| Compound | Symmetry | Case | Method | Remark | Result | expt. |
|---|---|---|---|---|---|---|
| orthorhombic Ni2FeMn | #65 | biaxially strained by -1.2% in the (100) plane | PET-OMat-S (machine-learned potential) | - | volume per atom 11 Å3/atom | - |
| face-centered cubic titanium | - | - | SCAN | - | c44 71.06 GPa; Voigt-Reuss-Hill Poisson ratio ν_VRH 0.347; longitudinal sound speed in the polycrystalline material 6.256 km s⁻¹; transverse sound velocity v_t of the polycrystalline aggregate 3.029 km s⁻¹; θ_D from the mean sound velocity 393.1 K | Ti (P63/mmc): Poisson's ratio 0.34 (>99% purity), longitudinal speed of sound 6.1 km/s (isotropic), transverse speed of sound 3.12 km/s (at room temperature); Ti (phase not stated): Debye temperature 420 K (calorimetric, from low-temperature heat capacity) |
| monoclinic ordered Ge0.2Si0.8C | #8 | - | RPBE+D3 | - | calculated E_g^dir 2.055 eV | - |
| monoclinic Pb2SeSO6 | #6 | biaxially strained by -1% in the (010) plane | SevenNet-0 (machine-learned potential) | - | volume per atom 16 Å3/atom | - |
| orthorhombic ordered Si0.5Sn0.5 | #69 | - | AM05 | - | lowest zone-centre optic mode frequency (negative when imaginary) 45.48 1/cm | - |
| monoclinic FePt | #12 | - | PET-OMat-S (machine-learned potential) | - | volume per atom 13 Å3/atom | FePt (P4/mmm): volume 13.70 Å³/atom (diffraction) |
| KSbO2S | P4mm | +2.25% shear strain between [001] and [110] | PBEsol | - | calculated E_g 0.0 eV | - |
| orthorhombic WCrN2 | #25 | uniaxial strain ∥ [010]: -1% | r2SCAN | - | volume per atom 9 Å3/atom | - |
| trigonal ordered Ge0.75Si0.25 | #156 | -2.25% equibiaxial strain in (0001), other strain components zero | Tersoff (force field) | - | strain energy per atom 15.18 meV/atom; average in-plane stress (σ_xx + σ_yy)/2 (tensile > 0) -5.166 GPa | - |
| tetragonal MgLi | #123 | - | PBEsol | - | incompressibility 26 GPa | - |
| rhombohedral LiHV2O6 | #146 | - | r2SCAN | doubtful: it includes the strain energy of another functional's geometry | ΔE_f -2.1 eV atom⁻¹ | - |
| orthorhombic Ni4Pd2Pt3Fe3 | #25 | - | PBE | - | magnetization M 1.1 μB/atom | - |
| hexagonal Ga2SbBr | #187 | - | r²SCAN+rVV10 | - | DOS within ~0.2 eV of E_F 0.205 states/eV per atom | - |
| orthorhombic Pd3CoB2 | #42 | lattice fixed to that of CoNi3B2 | PBE | - | calculated E_g 0.0 eV | - |
| tetragonal NaSbO2 (sodium antimonite) | #99 | - | PBEsol | without LO-TO splitting | ω_max(Γ) 425 1/cm | - |
| orthorhombic GaIn2NAs2 | #44 | - | PBEsol | - | DOS within ~0.2 eV of E_F 0.109 states/eV per atom | - |
| diamond cubic silicon | #227 | - | r2SCAN | - | volume per atom 20 Å3/atom | volume 20.02 Å³/atom (300 K, diffraction) |
| orthorhombic VTiGe2Si2 | #22 | under +3.38% shear between [001] and [100] | MACE-MPA-0 (machine-learned potential) | - | strain energy per atom 5.960 meV/atom; stress in shear 3.926 GPa | - |
| tetragonal ZnMn2Ni | #123 | - | revPBE | without LO-TO splitting | ω_max(Γ) 293 1/cm | - |
| trigonal ordered NbSe0.5Te1.5 | #156 | - | rev-vdW-DF2 | without LO-TO splitting | ω_max(Γ) 258 1/cm | - |
| orthorhombic Mo3NbS8 | #44 | biaxially strained by -0.5% in the (001) plane | PBE | doubtful | DOS within ~0.4 eV of E_F 0.237 states/eV per atom | - |
| trigonal Zn3Cd2MnO6 | #156 | - | PBE | - | DOS within ~0.4 eV of E_F 0.084 states/eV per atom; DOS spin polarization near E_F 63.89 %; maximum spin magnetic moment on a single atom 4.287 μB | - |
| trigonal Mg2CaSb2 | #164 | uniaxial strain ∥ [1-100]: -1.2% | PBE | without LO-TO splitting | ω_max(Γ) 241 1/cm | - |
| cubic PtTiSi | #216 | - | rVV10 | - | volume per atom 17 Å3/atom | - |